According to HSE06 hybrid DFT, AsScTe [Pnma, orthorhombic] has a theoretical minimum vertical gap between the valence and conduction bands of 0.58 eV.
According to HSE06 hybrid DFT, Cu₂In₂Se₅Zn [C222₁, orthorhombic] has a theoretical minimum vertical gap between the valence and conduction bands of 1.02 eV, a mass density of 5.53 g/cm3 and an energy above the convex hull of competing phases of 2 meV/atom.
At the HSE06 hybrid DFT level, LiHo3Ge2O8F2 [C2/c] (remark: 4f levels left out) shows a theoretical minimum vertical gap between the valence and conduction bands of 6.19 eV and a theoretical electronic band gap Eg with SOC included of 6.18 eV.
According to HSE06+D3, CdGeIn₂N₄ [I4̄2m, tetragonal] has a theoretical minimum vertical gap between the valence and conduction bands of 1.30 eV, a mass density of 7.04 g/cm3 and an energy above the convex hull of competing phases of 35 meV/atom.
Measurements on CaGe2O5 (phase not stated) find a density of 4.86 g/cm³. At the r²SCANh level, orthorhombic CaGe₂O₅ shows a theoretical minimum vertical gap between the valence and conduction bands of 4.79 eV, a theoretical electronic band gap Eg with SOC included of 4.79 eV, a mass density of 5.12 g/cm3 and an energy above the convex hull of competing phases of -10 meV/atom.
According to HSE06 hybrid DFT, AlBa₂NdO₅ [P2₁, monoclinic] (remark: 4f levels left out) has a theoretical minimum vertical gap between the valence and conduction bands of 5.39 eV.
According to r²SCANh, BaNb₄O₁₃Ti [Cmcm, orthorhombic] has a theoretical minimum vertical gap between the valence and conduction bands of 3.62 eV, a theoretical electronic band gap Eg with SOC included of 3.46 eV, a mass density of 5.04 g/cm3 and an energy above the convex hull of competing phases of 18 meV/atom.
When B6O13Zn4 (I-43m) is measured, the band gap is 5.71 eV (UV cutoff edge in transmission). At the HSE06 hybrid DFT level, B₆O₁₃Zn₄ [I4̄3m, cubic] shows a theoretical minimum vertical gap between the valence and conduction bands of 5.70 eV.
At the HSE06 hybrid DFT level, AsLaP₄ [P2₁/m, monoclinic] shows a theoretical minimum vertical gap between the valence and conduction bands of 1.42 eV.
At the HSE06 hybrid DFT level, K2CuAs [Cmcm] shows a theoretical minimum vertical gap between the valence and conduction bands of 1.92 eV, a theoretical electronic band gap Eg with SOC included of 1.76 eV, a mass density of 3.16 g/cm3 and an energy above the convex hull of competing phases of -25 meV/atom.
At the r²SCANh level, ilmenite-type KO₃Sb shows a theoretical minimum vertical gap between the valence and conduction bands of 4.78 eV, a theoretical electronic band gap Eg with SOC included of 4.57 eV, a mass density of 4.55 g/cm3 and an energy above the convex hull of competing phases of 9 meV/atom.
According to HSE06 hybrid DFT, O₃RhTb [Pnma, orthorhombic] (remark: 4f levels left out) has a theoretical minimum vertical gap between the valence and conduction bands of 2.58 eV.
Measurements on O9Sr4Ta2 (cubic) find a band gap of 4.81 eV (powder). At the r²SCANh level, O₉Sr₄Ta₂ [P3̄c1, trigonal] shows a theoretical minimum vertical gap between the valence and conduction bands of 5.57 eV, a theoretical electronic band gap Eg with SOC included of 5.56 eV, a mass density of 6.24 g/cm3 and an energy above the convex hull of competing phases of 42 meV/atom.
At the HSE06 hybrid DFT level, FeO₆SbZr [P312, trigonal] shows a theoretical minimum vertical gap between the valence and conduction bands of 3.69 eV.
At the r²SCAN+U level, CaF₈Li₂U [I4̄, tetragonal] shows a theoretical minimum vertical gap between the valence and conduction bands of 1.85 eV.
At the HSE06 hybrid DFT level, B₂KO₆Ta [Pmn2₁, orthorhombic] shows a theoretical minimum vertical gap between the valence and conduction bands of 5.55 eV, a theoretical electronic band gap Eg with SOC included of 5.22 eV, a mass density of 4.09 g/cm3 and an energy above the convex hull of competing phases of -1 meV/atom.
At the HSE06 hybrid DFT level, Cu₂GeS₂Te₂Zn [C2, monoclinic] shows a theoretical minimum vertical gap between the valence and conduction bands of 1.02 eV.
Experimentally, SrTa2O6 (Pnma) has a band gap of 4.4 eV (orthorhombic). According to HSE06 hybrid DFT, SrTa2O6 [Pnma] has a theoretical minimum vertical gap between the valence and conduction bands of 4.82 eV, a mass density of 7.63 g/cm3 and an energy above the convex hull of competing phases of -28 meV/atom.
At the HSE06 hybrid DFT level, CeLi₈O₆ [R3̄, rhombohedral] shows a theoretical minimum vertical gap between the valence and conduction bands of 4.71 eV, a mass density of 3.37 g/cm3 and an energy above the convex hull of competing phases of 12 meV/atom.
At the HSE06 hybrid DFT level, GeN₄SnZn₂ [Pmn2₁, orthorhombic] shows a theoretical minimum vertical gap between the valence and conduction bands of 1.94 eV and a theoretical electronic band gap Eg with SOC included of 1.94 eV.
As measured, MgO4W (P2/c) has a band gap of 4.95 eV (77 K, excitation threshold of thermally stimulated luminescence) and an optical gap of 4.17 eV (at an unstated temperature, by ultraviolet–visible spectroscopy, on a sample made by solid-state reaction). At the HSE06 hybrid DFT level, monoclinic MgO₄W shows a theoretical minimum vertical gap between the valence and conduction bands of 4.93 eV and a theoretical electronic band gap Eg with SOC included of 4.85 eV.
According to HSE06 hybrid DFT, AlO₄SmSr [I4mm, tetragonal] (remark: 4f levels left out) has a theoretical minimum vertical gap between the valence and conduction bands of 5.21 eV and a theoretical electronic band gap Eg with SOC included of 4.93 eV.
Experiment gives GaO6Y3 (Cmc21) a band gap of 5.49 eV (powder, UV-visible absorption). According to HSE06 hybrid DFT, GaO₆Y₃ [Cmc2₁, orthorhombic] has a theoretical minimum vertical gap between the valence and conduction bands of 5.57 eV and a theoretical electronic band gap Eg with SOC included of 5.45 eV.
At the HSE06 hybrid DFT level, S4N4 [I-42m] shows a theoretical minimum vertical gap between the valence and conduction bands of 3.00 eV.
Measurements on AlCuSe2 (I-42d) find a band gap of 2.7 eV (chalcopyrite, direct), a band gap of 2.65 eV and a density of 4.7 g/cm³ (chalcopyrite). At the HSE06+D3 level, chalcopyrite AlCuSe₂ shows a theoretical minimum vertical gap between the valence and conduction bands of 2.48 eV, a theoretical electronic band gap Eg with SOC included of 2.44 eV, a mass density of 4.92 g/cm3 and an energy above the convex hull of competing phases of -49 meV/atom.
At the HSE06 hybrid DFT level, Na₂S₃Si [Cmc2₁, orthorhombic] shows a theoretical minimum vertical gap between the valence and conduction bands of 4.29 eV.
Measurements on AgGaO2 (Pna21) find a band gap of 2.19 eV (powder). According to HSE06 hybrid DFT, β-AgGaO₂ has a theoretical minimum vertical gap between the valence and conduction bands of 1.90 eV, a mass density of 6.30 g/cm3 and an energy above the convex hull of competing phases of 43 meV/atom.
According to HSE06 hybrid DFT, HgB4O7 [Pmn21] has a theoretical minimum vertical gap between the valence and conduction bands of 3.70 eV, a theoretical electronic band gap Eg with SOC included of 3.54 eV, a mass density of 6.00 g/cm3 and an energy above the convex hull of competing phases of 65 meV/atom.
At the HSE06 hybrid DFT level, BaLi₂MgO₈P₂ [P3̄, trigonal] shows a theoretical minimum vertical gap between the valence and conduction bands of 7.97 eV and a theoretical electronic band gap Eg with SOC included of 7.88 eV.
According to HSE06 hybrid DFT, Hf₃O₈Sn [P2, monoclinic] has a theoretical minimum vertical gap between the valence and conduction bands of 5.63 eV.
According to r²SCANh, chalcopyrite CaGeN₂ has a theoretical minimum vertical gap between the valence and conduction bands of 4.09 eV, a theoretical electronic band gap Eg with SOC included of 4.09 eV, a mass density of 4.47 g/cm3 and an energy above the convex hull of competing phases of 9 meV/atom.
At the r²SCANh level, CdMg₂Se₃ [Cmc2₁, orthorhombic] shows a theoretical minimum vertical gap between the valence and conduction bands of 3.11 eV, a mass density of 4.08 g/cm3 and an energy above the convex hull of competing phases of 1 meV/atom.